* tetragonal ordered Hg0.5Zn0.5Te [P-4m2], -1.5% biaxial strain in the (110) plane: Stillinger-Weber (force field) elastic strain energy 2.416 meV per atom, avg. in-plane stress (+ = tension) -0.843 GPa
* rhombohedral Ga8P5N2Sb [R3m]: DFT (PBEsol) formation energy from the elements -0.19 eV/atom
* rhombohedral Nb2PbO6 [R3], +1.5% biaxial strain in the (0001) plane: PBE0@PBE computed minimum vertical band gap 5.198 eV
* W2TiVO8 [Cmm2]: r2SCAN meta-GGA lattice parameter a 6.640 Å, b 6.731 Å, c-axis length 5.727 Å, ρ 7.713 g/cm^3, ⟨dNN⟩ 1.926 Å
* tetragonal ScLaO3 [I4/mcm]: DFT (PBEsol) formation energy from the elements -3.59 eV/atom
* cubic Cs2GeF6 [Fm-3m]: r2SCAN meta-GGA computed minimum vertical band gap 7.370 eV
* Li2CuS2 [P-4m2], P-4m2 order with 67% unlike pairs: DFT (PBE) computed band gap 0.00 eV
* hexagonal BiInS2 [P-6m2], at 6 GPa: r2SCAN+SOC density of states N(E) averaged over approximately EF ± 0.2 eV 0.247 states/eV per atom, average vF 4.504 10⁵ m/s
* B20 MnSi [P2_13], +1.6% uniaxial strain along [111]: DFT-LDA net magnetic moment μ 0.32 Bohr magnetons per atom; vs expt.: unstrained MnSi (P213): saturation moment per atom 0.2 μB (below Curie temperature)
* hexagonal SnMgNa2 [P6_3/mmc], -1.5% biaxial strain in the (0001) plane: DFT (PBEsol) lowest zone-centre optic mode frequency (negative when imaginary) 46.89 cm-1
* cubic GaAs, +1.5% biaxial strain in the (001) plane: SevenNet-0 (machine-learned potential) elastic strain energy 2.729 meV per atom, avg. in-plane stress (+ = tension) 1.216 GPa
* monoclinic Sn2NiCu4Ag [Pm], -0.8% biaxial strain in the (010) plane: DFT (PBEsol) mean atomic volume 14.2 Å³/atom
* InAl4N5 [R-3m], -1.5% biaxial strain in the (0001) plane: DFT (PBEsol) static εr 20.5
* cubic V2AlO4 [Fd-3m], started as Fd-3m: WC net magnetic moment μ 0.58 Bohr magnetons per atom
* rhombohedral Nb2LiCsO6 [R32]: DFT (PBEsol) mean atomic volume 13.0 Å³/atom
* WZ InP: DFT-LDA mean atomic volume 24.7 Å³/atom; vs expt.: InP (F-43m): volume 25.41 Å³/atom (diffraction)
* cubic RbCl [Pm-3m], +2.4% biaxial strain in the (110) plane, other dimensions held: GW (G0W0@PBEsol) computed minimum vertical band gap 7.544 eV; vs expt.: unstrained RbCl (rocksalt, Fm-3m): band gap 8.2 eV (80 K, direct, Γ15(3/2)-Γ1 interband threshold, optical absorption)
* K3LuV2O8 [P-3m1]: r2SCAN meta-GGA maximum local spin moment 0.000 μB
* CuPt-ordered Ga0.5Al0.5As [R3m]: HSE06@PBE computed minimum vertical band gap 1.611 eV
* ordered GeS0.75Se0.25, two-dimensional crystal: HSE06 hybrid DFT computed band gap 1.78 eV
* trigonal InSc2N3 [P-3m1]: DFT-LDA mean atomic volume 11.4 Å³/atom
* RuCoSi4 [R-3m]: SevenNet-l3i5 (machine-learned potential) elastic constant C44 62.73 GPa, ν_VRH 0.436, aggregate compressional wave velocity VP 5.832 km s⁻¹, transverse elastic wave velocity in the polycrystal 1.968 km s⁻¹, Debye temperature (elastic) 278.0 K
* trigonal Sn3HfS7Se [P3m1], at 4.5 GPa: PBE+D3(BJ) computed band gap 0.47 eV
* rhombohedral Ga2In3N4As [R3m]: DFT-LDA formation energy from the elements -0.31 eV/atom